{"compound": "C3H12GaN", "space_group": "R3m", "system": "at 2 GPa", "method": "r2SCAN+D3(BJ)", "lowest optical phonon at the zone centre (negative if imaginary) [cm⁻¹]": -132.8}
{"compound": "In6TeSe2S3", "space_group": "P3m1, no. 156", "system": "-1% uniaxial strain along [11-20]", "method": "HSE06+D3", "mean transverse strain [%]": 0.209}
{"compound": "CoNi", "space_group": "P4/nmm, no. 129", "expt.": "CoNi (alloy, Fm-3m): ordered moment = 1.8 μB (for Co, neutron diffuse scattering)", "method": "DFT-HSE06", "density of states within about 0.2 eV of the Fermi level [states/eV per atom]": 0.451, "spin polarisation near the Fermi level [%]": -59.34, "largest spin moment on one atom [μB]": 2.078}
{"compound": "LiBr", "space_group": "P6_3mc, no. 186", "system": "at 3 GPa", "expt.": "LiBr (NaCl structure, Fm-3m) at ambient pressure: band gap = 7.6 eV", "method": "DFT-PBEsol", "calculated smallest direct gap [eV]": 5.090}
{"compound": "RbLi2AsCl6", "space_group": "R-3, no. 148", "method": "DFT-PBEsol", "energy of formation [eV/atom]": -1.46}
{"compound": "Ge5Si4C", "space_group": "Imm2", "method": "DFT-r2SCAN", "density [g/cm³]": 4.251, "mean distance to the nearest neighbour [Å]": 2.289, "lattice constant a [Å]": 3.766, "lattice constant b [Å]": 3.767, "lattice constant c [Å]": 26.85, "mean distance from the Ge site to its 4 nearest neighbours [Å]": 2.387}
{"compound": "Cu2Ga2STe3", "space_group": "P1, no. 1", "system": "P1 order with 50% unlike pairs", "method": "DFT-PBEsol", "energy relative to the C2 order [meV/atom]": 0.000}
{"compound": "Fe5Pt4Ni", "space_group": "P4/mmm, no. 123", "method": "PET-OMat-S (machine-learned potential)", "bulk modulus [GPa]": 209}
{"compound": "HgCdSeTe", "space_group": "P-4m2", "method": "DFT-HSE06", "calculated band gap [eV]": 0.53}
{"compound": "Mg3Au4Ga", "space_group": "P4/mmm, no. 123", "method": "DFT-HSE06", "volume [Å³/atom]": 17.6}
{"compound": "NaScS2", "space_group": "R-3m, no. 166", "system": "+1.5% uniaxial strain along [11-20]", "method": "DFT-PBEsol", "energy relative to the unstrained cell [meV/atom]": 1.307, "uniaxial stress, positive in tension [GPa]": 1.523}
{"compound": "V2OH2F2", "space_group": "C2/c, no. 15", "system": "+2.4% shear strain between [010] and [001]", "method": "DFT-HSE06", "largest spin moment on one atom [μB]": 1.570, "energy relative to the unstrained cell [meV/atom]": 1.412, "shear stress [GPa]": 1.706}